Computed values

compound; symmetry; system; lab value; functional; remark; result
ordered PbS₀.₅Se₀.₅(11-20); P3m1, no. 156; 6.3 Å thick; -; TPSS; doubtful: it includes the strain energy of another functional's geometry; surface energy 0.45 J/m2
MnFe₂; P-3m1, no. 164; -; -; PW91; not the ground state; calculated band gap 0.00 eV
Ti₂Si₃C₅; P3m1, no. 156; neutral lithium interstitial, 30 atoms per supercell, pure elements as reference; -; DFT (PBEsol); doubtful: it includes the strain energy of another functional's geometry; formation energy 0.55 eV
ScLaO₃; C2/m, no. 12; -; ScLaO3 (Pnma): volume = 13.31 Å³/atom (diffraction); DFT (LDA); -; volume 13.8 Å³/atom
ordered Ga₀.₂₅Al₀.₇₅N; Cm, no. 8; -; Ga0.25Al0.75N (alloy, P63mc): band gap = 5.2 eV (film, doped, 295 K, photoluminescence); DFT (r2SCAN); -; "calculated widest gap near the Fermi level 4.131 eV; calculated gap between filled and empty levels 4.131 eV"
vacancy-ordered double perovskite TiRb₂Cl₆; -; -; -; HSEsol; -; calculated band gap 3.45 eV
B₃N₂P; P3m1, no. 156; neutral boron vacancy (next to 4 N), 24 atoms per supercell; -; DFT (r2SCAN); -; "mean outward shift of the defect site's first shell of neighbours 0.198 Å; largest shift of a host atom 0.203 Å"
AgAuIn2O4; P-6m2; (11-20) surface, 4.9 Å film; -; PBE+D3; -; electron affinity 4.53 eV